Calculated properties

When a N substitutional on S (site 3 of 4) in monoclinic Ca2GeS4 [P21] (on 1 of 16 sublattice sites) is calculated with HSE06, the calculated maximum gap around the Fermi energy is 2.460 eV, the calculated energy gap between occupied and unoccupied states is 2.460 eV, the cell spin magnetic moment is 1 μ_B and the maximum local spin moment is 0.628 μ_B. We ran HSE06 on a S substitutional on O (next to 3 Ni) in rhombohedral ZnNi3O7 [R-3] (on 1 of 28 sublattice sites) and found that its calculated maximum gap around the Fermi energy is 2.376 eV and its calculated energy gap between occupied and unoccupied states is 2.376 eV. We ran revM11 on a neutral S antisite on the Se site (site 2 of 3) in rhombohedral Zn4Cd3S4Se3 [R3m] (supercell of 42 atoms) and found that its calculated maximum gap around the Fermi energy is 6.856 eV and its calculated energy gap between occupied and unoccupied states is 6.856 eV. We ran PBEsol on a Sn substitutional on Ge in argutite (GeO2) (on 1 of 8 sublattice sites) and found that its calculated maximum gap around the Fermi energy is 1.366 eV and its calculated energy gap between occupied and unoccupied states is 1.366 eV. Experiment gives undoped GeO2 (rutile, P42/mnm) a band gap of 4.68 eV (10 K, optical absorption). When a neutral Ga-on-As antisite (site 1 of 4) in Ga6AlAs7 [C2] (56-atom cell) is calculated with HSE06, the calculated maximum gap around the Fermi energy is 1.031 eV and the calculated energy gap between occupied and unoccupied states is 0.000 eV. We ran HSE12 on the neutral Kr interstitial in orthorhombic TaK7As4 [Pmn21] (supercell of 24 atoms) and found that its calculated maximum gap around the Fermi energy is 2.142 eV and its calculated energy gap between occupied and unoccupied states is 2.142 eV. As measured, undoped TaK7As4 (Pmn21) has a band gap of 1.8 eV. When a Zn substitutional on B (site 1 of 2) in β-SnB4O7 (on 1 of 16 sublattice sites) is calculated with HSE06 (remark: doubtful: a hybrid seldom loses a moment, so this one has probably kept a false state from its start), the calculated maximum gap around the Fermi energy is 4.318 eV, the calculated energy gap between occupied and unoccupied states is 0.000 eV, the cell spin magnetic moment is 0.000 μ_B and the maximum local spin moment is 0.000 μ_B. When monoclinic SnCdAg2S3Se [Cm] is calculated with r²SCAN+D3(BJ)-ATM, the calculated maximum gap around the Fermi energy is 0.524 eV and the calculated energy gap between occupied and unoccupied states is 0.524 eV. When a Mg substitutional on Sc in orthorhombic AlGaScN3 [Cmc21] (on 1 of 4 sublattice sites) is calculated with HSE06, the calculated maximum gap around the Fermi energy is 3.044 eV, the calculated energy gap between occupied and unoccupied states is 0.863 eV, the cell spin magnetic moment is 1 μ_B and the maximum local spin moment is 0.603 μ_B. We ran HSE06 on a Zr substitutional on Ta (site 2 of 2) in hexagonal Ta4SrO11 [P6322] (on 1 of 8 sublattice sites) and found that its calculated maximum gap around the Fermi energy is 2.898 eV, its calculated energy gap between occupied and unoccupied states is 1.974 eV, its cell spin magnetic moment is 1 μ_B and its maximum local spin moment is 0.444 μ_B. We ran LDA+U on a Sn substitutional on Ta in orthorhombic Ta2CuO6 [Immm] (on 1 of 8 sublattice sites) and found that its calculated maximum gap around the Fermi energy is 0.653 eV and its calculated energy gap between occupied and unoccupied states is 0.000 eV. Measurements on undoped Ta2CuO6 (phase not stated) find a band gap of 2.4 eV. When orthorhombic SnPb3S4 [Amm2] is calculated with HSE06, the calculated maximum gap around the Fermi energy is 1.316 eV and the calculated energy gap between occupied and unoccupied states is 1.316 eV.